With PBE, we obtain for zhangpeishanite (BaFCl) a volume of 23.9 Å³/atom. Experimentally, it has a volume of 23.25 Å³/atom (diffraction).
With PBE+D3(BJ), we obtain for Bi2Sb2S3Se3 in Cm, no. 8 a lattice constant a of 6.954 Å, a lattice constant b of 4.015 Å and a lattice constant c of 18.68 Å.
Calculations on the (100) surface of Co2ZrSi2 in I4/mmm (7.4 Å film) with rev-vdW-DF2 yield a work function of 4.74 eV.
Calculations on a (11-20)-oriented ordered CdS0.5Se0.5 surface in P3m1, no. 156 (4.2 Å thin film) with HSE06@PBE yield an ionization potential of 6.62 eV.
Calculations on TiSn2SSe5 in Cm with PBE+D3(BJ) yield a lattice constant a of 19.73 Å, a lattice constant b of 3.692 Å, a lattice constant c of 5.818 Å, a density of 5.582 g/cm³, a mean distance to the nearest neighbour of 2.599 Å and a β of the conventional cell of 90.49 °.
With PBE, we obtain for a (11-20)-oriented LaY surface in R3m, no. 160 (5.5 Å thin film) a work function of 2.81 eV.
Calculations on the Zn_Li defect in Li2Se in Immm, no. 71 (doped with 6.25% zinc and biaxially strained by +0.5% in the (110) plane) with PBE (remark: doubtful) yield a net spin moment of the cell of 0.110 μB and a largest spin moment on one atom of 0.029 μB.
Calculations on a (1 0 0)-oriented HfO2 surface in Pca2_1, no. 29 (10.4 Å thin film) with HSE06@PBE yield an ionization potential of 8.33 eV.
Calculations on Pt2NiTe3 in C2/m, no. 12 with PBEsol yield a volume of 21.5 Å³/atom.
Calculations on the V_Cu^{0} defect in wurtzite CuH (supercell size: 48 atoms) with PBEsol yield a mean outward shift of the defect site's first shell of neighbours of -0.110 Å and a largest shift of a host atom of 0.346 Å.
Calculations on Li8SbAsV2O12 in C2, no. 5 with PBE (remark: not the ground state) yield a magnetic moment of 0.17 μB/atom.
Calculations on C substituting for N (site 5 of 8) in YScIn2N4 in Pm (6.25% C) with PBEsol yield a calculated widest gap near the Fermi level of 0.793 eV and a calculated gap between filled and empty levels of 0.000 eV.
With PBEsol, we obtain for a (1 1 0)-oriented B1 LiCl surface (5.4 Å thin film) a mean distance to the nearest neighbour of 2.460 Å, a distance between the film's outermost nuclei of 3.575 Å and a shortest distance between two atoms of 2.390 Å.
With PBEsol, we obtain for the In_Si defect (site 2 of 2) in SnSi2Ge3 in P3m1, no. 156 (substitution level 1/8) (remark: doubtful: it includes the strain energy of another functional's geometry) a substitution energy of 0.32 eV.
With r2SCAN, we obtain for a (10-10)-oriented Pb6SeTe5 surface in P-3m1, no. 164 (11.7 Å thin film) a calculated band gap of 0.72 eV.
Calculations on a (1 1 1)-oriented Mg3P2 surface in Pn-3m, no. 224 (10.4 Å thin film) with r2SCAN yield a mean distance to the nearest neighbour of 2.530 Å, a distance between the film's outermost nuclei of 7.936 Å and a shortest distance between two atoms of 2.446 Å.
With optB88-vdW, we obtain for a (1 1 0)-oriented Li2AuGa surface in F-43m, no. 216 (8.7 Å thin film) (remark: doubtful: it includes the strain energy of another functional's geometry) a surface energy of 0.89 J/m2.
Calculations on a (1 0 0)-oriented ZrSiTe surface in P4/nmm, no. 129 (9.3 Å thin film) with PBEsol yield a work function of 4.38 eV.
Calculations on the (0001) surface of covellite CuS in P63/mmc (13.5 Å film) with PBE yield a work function of 3.75 eV.
Calculations on a (1 0 0)-oriented TiMo5 surface in P2/m, no. 10 (8.2 Å thin film) with PBE yield a work function of 3.32 eV.
Calculations on Cd3Se2Te in Cmc2_1, no. 36 with LDA yield a calculated widest gap near the Fermi level of 0.351 eV and a calculated gap between filled and empty levels of 0.351 eV.
Calculations on ScHfCo2 in Fm-3m, no. 225 with BLYP yield a magnetic moment of 0.26 μB/atom.
With LDA, we obtain for Cu3In2AlO6 in C2/m, no. 12 a calculated smallest direct gap of 1.113 eV.
With PET-MAD-S 1.6+D3(BJ) (machine-learned potential), we obtain for the Se_S^{0} defect in ordered InSe0.5S0.5 in R3m, no. 160 (28-atom supercell, referenced to the pure elements) a formation energy of 0.16 eV.